* Hf2CrN3 (Immm): PBEsol (remark: without LO-TO splitting) ω_max(Γ) 637 1/cm
* Ba2N2Te (C2/m): WC (remark: without LO-TO splitting) ω_max(Γ) 1506 1/cm
* Ag2In (Cmcm), -1.5% (001) biaxial strain: SevenNet-0 (machine-learned potential) (remark: without LO-TO splitting) ω_max(Γ) 127 1/cm
* SrCa2SSe2 (Immm), -2.4% (001) biaxial strain: HSE06 (remark: without LO-TO splitting) ω_max(Γ) 251 1/cm
* Sc3PTe2 (I4/mmm): r²SCAN (remark: without LO-TO splitting) ω_max(Γ) 406 1/cm
* Ru3AgNi2 (P3m1): PBEsol (remark: without LO-TO splitting) ω_max(Γ) 286 1/cm
* WPt2Cu (P4/mmm): rev-vdW-DF2 (remark: without LO-TO splitting) ω_max(Γ) 213 1/cm
* Hf2TaSe4Te2 (C2/m): r2SCAN+D3(BJ) (remark: without LO-TO splitting) ω_max(Γ) 225 1/cm
* NiGa2Al6 (P-62m): HSE06 (remark: without LO-TO splitting) ω_max(Γ) 326 1/cm
* Ti3Mn (Immm), at a pressure of 6 GPa: PBEsol (remark: without LO-TO splitting) ω_max(Γ) 290 1/cm
* Ga4Al2N5Sb (P3m1): PBEsol (remark: without LO-TO splitting) ω_max(Γ) 712 1/cm
* HfNb4 (C2/m): HSE06 (remark: without LO-TO splitting) ω_max(Γ) 180 1/cm
* W2Ni (Cmmm), on the lattice of W2Mo: PBEsol (remark: without LO-TO splitting) ω_max(Γ) 190 1/cm
* tetragonal BaMoO4: r²SCAN (remark: without LO-TO splitting) ω_max(Γ) 902 1/cm; vs lab value: highest zone-centre phonon = 892 cm⁻¹ (spontaneous Raman)
* ordered Mg0.4Cd0.6S (R3m): PBEsol (remark: without LO-TO splitting) ω_max(Γ) 383 1/cm
* InBY4Sb6 (Cm): PBEsol (remark: without LO-TO splitting) ω_max(Γ) 437 1/cm